Calculated properties

| Compound | Space group | Functional | Enthalpy of formation [eV/atom] | observed |
|---|---|---|---|---|
| SbF5 | C2/c | r²SCAN+rVV10 | -2.43 | - |
| orthorhombic NaFeF3 (sodium iron trifluoride) | Cmcm | r²SCAN+U | -2.72 | - |
| monoclinic Ga2SSe2 | Cc | DFT (r2SCAN) | -0.74 | - |
| rhombohedral BS2Tl | R-3m | DFT (r2SCAN) | -0.55 | - |
| alpha-cuprous tetrachloroaluminate | - | DFT (r2SCAN) | -1.40 | - |
| La3Nb2N6 | I4/mmm | DFT (r2SCAN) | -1.56 | - |
| trigonal CaNb2O6 (calcium metaniobate) | P-31m | DFT (r2SCAN) | -3.08 | CaNb2O6 (Pbcn): formation enthalpy -3.068 eV/atom (powder, 298.15 K) |
| Cu2HgSnTe3S | Cm | r²SCAN+rVV10 | -0.20 | - |